Calculated properties

| compound | symmetry | system | method | remark | total magnetic moment per atom [μB per atom] | measured |
|---|---|---|---|---|---|---|
| cubic V4CN3 | #221 | on the lattice of Ti4CN3 | PBE | - | 0.00 | - |
| double perovskite Ba2FeMoO6 | Fm-3m | +1.5% uniaxial strain along [111], other dimensions held | LDA+U | - | 0.40 | unstrained Ba2FeMoO6 (Fm-3m): saturation moment per atom = 0.36 μB (powder, SQUID magnetometry) |
| hexagonal VSSe | #187 | +2% biaxial strain in the (0001) plane, other dimensions held | PBE | - | 0.25 | - |
| orthorhombic GdScS3 | #62 | - | PBE+U | - | 1.40 | - |
| monoclinic CoNiCu | #5 | -3% biaxial strain in the (010) plane | AM05 | - | 0.70 | - |
| trigonal MgGd6Si2S14 | #143 | - | PBE+U | - | 1.83 | - |
| hexagonal CuCo3 | #187 | at 20 GPa | PBEsol | - | 0.00 | - |
| Mn2FeNbO6 | R3 | - | PW91 | not the ground state | 1.10 | - |
| FeOCl | P2/c | - | HSE06 | - | 0.00 | - |
| orthorhombic CuCoMnO4 | #63 | - | PBE+U | - | 0.14 | - |
| AgFeC2O6 | R-3 | -3% uniaxial strain along [0001], other dimensions held | r2SCAN | not the ground state | 0.50 | - |
| rhombohedral Na2LiOs2O6 | #148 | - | LDA | - | 0.04 | - |
| orthorhombic NbMoO5 | #38 | +2% biaxial strain in the (010) plane | PBE | doubtful | 0.00 | - |
| orthorhombic CoCu | #65 | - | PBEsol | - | 0.81 | - |
| monoclinic iron(III) tantalate | #14 | +2.4% uniaxial strain along [100] | PBE | - | 0.00 | - |
| cobalt(II) chloride | - | sheet, +3.6% biaxial strain in its plane | LDA (VWN)+U | - | 1.00 | - |